| Compound | Symmetry | Case | Method | Result | experiment |
|---|---|---|---|---|---|
| M-yttrium orthotantalate | - | - | MS-B86bl | calculated largest energy gap near the Fermi level 4.387 eV; calculated highest occupied to lowest unoccupied eigenvalue gap 4.387 eV | band gap 5.0 eV (transmittance) |
| Ba2SrB2O6 | R-3m | silicon replacing boron (Si_{B}), 1 in 8 | DFT-PBEsol | total spin magnetic moment of the cell 1 μ_B; highest spin magnetic moment among all atomic sites 0.072 μ_B | - |